Simulation summary

GGA-PBEsol gives neutral Va_Ni (site 2 of 2) in rhombohedral Ni2MgAsO6 [R3, No. 146] (40-atom cell) a D(E) averaged from about 0.4 eV below to about 0.4 eV above E_F of 0.258 states/eV per atom, a spin polarisation in the vicinity of the Fermi level of 28.30 %, a total spin moment m_s of the cell of 7.777 μ_B and a largest single-site spin moment (m_max) of 1.307 μ_B.
In experiments on bulk TiZrO4 (alloy, Pbcn), the band gap is 3.65 eV (diffuse reflectance at room temperature). GGA-PBEsol predicts that a (001)-oriented surface of monoclinic TiZrO4 [C2/m, No. 12] (7.2 Å film) has a calculated energy gap of 2.94 eV.
SCAN+rVV10 gives Sc3Ni8Sn [Cm] a D(E) averaged from about 0.4 eV below to about 0.4 eV above E_F of 0.828 states/eV per atom.
GGA-PBEsol gives a neutral Ge-on-Sn antisite (next to 3 C and 1 Ge) in Sn2Si6C5Ge3 [Pm] (32-atom cell, from the pure elements) a defect formation enthalpy ΔH_f of -0.46 eV.